Computed values

compound	space group	method	remark	result	lab value
tetragonal AuI	P4₂/ncm, No. 138	PBE0	-	volume 41.1 Å³ per atom	volume 32.48 Å³/atom (diffraction)
zinc-blende InAs	-	MS2	-	volume 28.3 Å³ per atom	volume 27.79 Å³/atom (diffraction)
malayaite (CaSnSiO₅)	-	MS2	-	volume 12.3 Å³ per atom	volume 12.13 Å³/atom (300 K, diffraction)
D024 TiPd3	P63/mmc	r²SCAN0	-	volume 14.5 Å³ per atom	TiPd3 (Pm-3m): volume 13.94 Å³/atom (diffraction)
spinel FeCr₂S₄	-	HSE	-	magnetic moment 0.29 μB per atom	saturation moment per atom 0.214 μB (spinel)
LaNiO2	P4/mmm	LDA	-	lattice constant a 3.843 Å; lattice constant c 3.329 Å	a = 3.958, c = 3.363 Å (infinite-layer tetragonal, 300 K, powder XRD)
orthorhombic SbSeI	Pnma, No. 62	AM05	it relaxed far from the starting structure	calculated least direct gap 1.36 eV	-
siderite (FeCO₃)	-	PBE+U	-	electronic permittivity 3.47	-